{"compound": "ZnGeF6", "space_group": "No. 148", "method": "HSE06", "calculated minimum direct band gap [eV]": 7.31, "calculated band-gap energy (incl. SOC) [eV]": 7.26}
{"compound": "pyrochlore V2Y2O7", "method": "HSE06", "calculated minimum direct band gap [eV]": 2.28}
{"compound": "Cs2Ag2TiS4", "space_group": "P42/mcm", "experiment": "band gap 2.44 eV (optical absorption)", "method": "HSE06", "calculated minimum direct band gap [eV]": 2.88, "calculated band-gap energy (incl. SOC) [eV]": 2.39}
{"compound": "Sr2Zn3F10", "space_group": "C2/m", "method": "HSE06", "calculated minimum direct band gap [eV]": 6.83, "calculated band-gap energy (incl. SOC) [eV]": 6.79}